In experiments on GeTe (R3m), the bulk modulus is 36.7 GPa (resonant ultrasound spectroscopy at room temperature). With rev-vdW-DF2, Reuss's bound, as under hydrostatic pressure, we obtain for α-GeTe in R3m a bulk modulus of 34 GPa.

With r²SCAN + spin-orbit coupling, we obtain for VPdCu in P4/nmm, no. 129 a magnetic anisotropy constant of 0.066 MJ/m³ and a magnetic anisotropy energy of 0.016 meV per magnetic atom.

Calculations on a substitutional magnesium impurity at the indium site (MgIn) in hexagonal YInO3 in P6_3cm, no. 185 (in the growth environment that most promotes this defect) with r²SCAN with HSE06 band edges yield a formation energy with Fermi level in mid gap of 0.79 eV.

Calculations on a substitutional nitrogen impurity at the oxygen site (NO) in modified spinel Mg2SiO4 (Wyck. 8h, x/a = 0, y/b = 0.01, z/c = 0.26, allowed chemical potentials that minimize the defect's E_f) with r²SCAN with HSE06 band edges yield a formation energy with Fermi level at valence band top (charge 0) of 2.57 eV and a formation energy with Fermi level at valence band top (charge -1) of 5.59 eV.

With r²SCAN with HSE06 band edges, we obtain for N on O's site in BaLa2O4 in Fd-3m (in the growth that favours it most) a formation energy with Fermi level at valence band top (charge 0) of 1.76 eV and a formation energy with Fermi level at valence band top (charge -1) of 3.98 eV.

With DFT (r2SCAN), we obtain for Rb2Au2Sn in C2/c, no. 15 a field gradient Vzz (Au) of 30.2 ×10²¹ V/m² and a field gradient's asymmetry (Au) of 0.32.

With r²SCAN + spin-orbit coupling, we obtain for MnScGaS4 in Pnma, no. 62 an orbital moments (spins along c, Mn) of 0.005 μB and an orbital moments (spins along a, Mn) of 0.005 μB.

With DFT (r2SCAN), we obtain for Ba4Au in I4_1/amd, no. 141 a quadrupole coupling size (Au) of 447 MHz and a highest NQR line (Au) of 224 MHz.

Calculations on Ti3Cu2Zn in P2/m, no. 10 with DFT (r2SCAN) yield a magnetisation of 0.39 T and a spin polarisation at Fermi level of 19 %.

Calculations on Zr on Sc's site in YScO2Se in P21/m (in the growth that favours it most) with r²SCAN with HSE06 band edges (remark: further charges may be stable) yield a formation energy with Fermi level in mid gap of -0.41 eV.

With DFT (r2SCAN), we obtain for KCr4VSe8 in P-1, no. 2 a field gradient Vzz (K) of 1.54 ×10²¹ V/m², a field gradient's asymmetry (K) of 0.82, a quadrupole coupling size (K) of 2.24 MHz, a highest NQR line (K) of 1.24 MHz, a field gradient Vzz (V) of -6.56 ×10²¹ V/m² and a field gradient's asymmetry (V) of 0.33.

Calculations on ZrTi2Se4 in C2/m, no. 12 with r²SCAN + spin-orbit coupling yield an orbital moments (spins along [0.17 0 1], Zr) of -0.008 μB and an orbital moments (spins along [0.17 0 1], Ti) of -0.009 μB.

With r²SCAN + spin-orbit coupling, we obtain for Hf3Co2RhGa3 in P-62m, no. 189 a magnetic anisotropy constant of 0.16 MJ/m³ and a magnetic anisotropy energy of 0.072 meV per magnetic atom.

Calculations on NbNiIrAl in I-4m2, no. 119 with DFT (r2SCAN) yield a field gradient Vzz (Ir) of -7.15 ×10²¹ V/m², a field gradient's asymmetry (Ir) of 0.00, a quadrupole coupling size (Ir) of 141 MHz and a highest NQR line (Ir) of 70.6 MHz.

Calculations on Sr2HgBr6 in P2_1/c, no. 14 with r²SCAN+rVV10 yield a quadrupole coupling size (Hg) of 154 MHz and a highest NQR line (Hg) of 81.5 MHz.

Calculations on Co2Ni3Pd in R-3m, no. 166 with r²SCAN + spin-orbit coupling yield an orbital moments (spins along c, Pd) of 0.026 μB and an orbital moments (spins along a, Pd) of 0.023 μB.

With DFT (r2SCAN), we obtain for the 197Au Mössbauer spectrum of V3AuC in Pm-3m a quadrupole splitting (Au) of 0.12 mm/s, a field gradient Vzz (Au) of 1.16 ×10²¹ V/m² and a field gradient's asymmetry (Au) of 0.00.

With r²SCAN + spin-orbit coupling, we obtain for ZnO in P3m1, no. 156 (remark: The undoped crystal's own electrons and holes change the coefficient by 10 μV/K or more up to 10¹⁸ per cm³ at 900 K, and the second set's often at heavier doping and lower temperature too. Those values hang on the gap, and on giving electrons and holes the same relaxation time. r2SCAN usually makes a gap too narrow. HSE06 gives these bands a gap of 2.44 eV) a undoped conductivity over relaxation time (a, 600 K) of 0.00011 ×10¹⁸ per Ω m s and a undoped conductivity over relaxation time (c, 600 K) of 0.00010 ×10¹⁸ per Ω m s.

Calculations on Ag2HgGeSe2S2 in C2, no. 5 with r²SCAN+rVV10 yield a field gradient Vzz (Hg) of 23.1 ×10²¹ V/m², a field gradient's asymmetry (Hg) of 0.70, a quadrupole coupling size (Hg) of 216 MHz and a highest NQR line (Hg) of 116 MHz.

With r²SCAN + spin-orbit coupling, we obtain for Zr2Cr3Fe in C2/m, no. 12 an orbital moments (spins along b, Fe) of 0.046 μB, an orbital moments (spins along [0.31 0 1], Zr) of 0.002 μB and an orbital moments (spins along [0.31 0 1], Fe) of 0.044 μB.

Calculations on PtCu4 in I4/m with DFT (r2SCAN) yield a field gradient Vzz (Pt) of 0.94 ×10²¹ V/m² and a field gradient's asymmetry (Pt) of 0.00.

Calculations on Sr5P2 in C2/c with r²SCAN+rVV10 yield a volume of 35.1 Å³ per atom.

With r²SCAN + spin-orbit coupling, we obtain for BaCaVF6 in P-31c, no. 163 a magnetic anisotropy constant of 0.0043 MJ/m³ and a magnetic anisotropy energy of 0.0042 meV per magnetic atom.

Calculations on p-type carriers in AsTeSe3 in P2_1/m, no. 11 with r²SCAN + spin-orbit coupling (remark: The undoped crystal's own electrons and holes change the coefficient by 10 μV/K or more up to 10²¹ per cm³ at 300 K, up to 10²¹ at 600 K and up to 10²¹ at 900 K, and the second set's often at heavier doping and lower temperature too. Those values hang on the overlap, and on giving electrons and holes the same relaxation time. r2SCAN can close a real gap. HSE06 gives these bands no gap) yield a Seebeck coefficient at 900 K (doping 1e+21 per cm³) of 0 μV/K.

Calculations on the 189Os nuclear gamma resonance (NGR) spectrum of Er3Os in Pnma, no. 62 with DFT (r2SCAN) yield a quadrupole coupling (Os) of 9.74 mm/s, a field gradient Vzz (Os) of 13.7 ×10²¹ V/m² and a field gradient's asymmetry (Os) of 0.19.

With r²SCAN+rVV10, we obtain for La4CoC in P2/m, no. 10 a states at Fermi level of 0.54 per eV per atom and an unenhanced Sommerfeld coefficient of 7.62 mJ/(mol K²).

Calculations on Ta2PdPt6 in C2/m, no. 12 with DFT (r2SCAN) yield a field gradient's asymmetry (Ta) of 0.62.

Calculations on Rb2VSe5 in C2 with r²SCAN+rVV10 shifted to the HSE06 gap yield a direct absorption at 589 nm of 21 per μm.

Calculations on CsAuSe2S in C2/c, no. 15 with r²SCAN+rVV10 yield a quadrupole coupling size (Au) of 642 MHz and a highest NQR line (Au) of 321 MHz.

Calculations on RhAuZn in P63/mmc with DFT (r2SCAN) yield a field gradient Vzz (Au) of -3.61 ×10²¹ V/m², a field gradient's asymmetry (Au) of 0.00, a quadrupole coupling size (Au) of 47.7 MHz and a highest NQR line (Au) of 23.9 MHz.

Calculations on ThCr2B6 in Immm, no. 71 with HSE06 + spin-orbit coupling yield a undoped Seebeck coefficient (a, 300 K) of 6 μV/K, a undoped Seebeck coefficient (a, 600 K) of 14 μV/K, a undoped Seebeck coefficient (a, 900 K) of 18 μV/K, a undoped Seebeck coefficient (b, 300 K) of 5 μV/K, a undoped Seebeck coefficient (b, 600 K) of 13 μV/K and a undoped Seebeck coefficient (b, 900 K) of 19 μV/K.

With r²SCAN + spin-orbit coupling, we obtain for V2Co2Zn in P4/mbm a magnetic anisotropy constant of 0.31 MJ/m³ and a magnetic anisotropy energy of 0.059 meV per magnetic atom.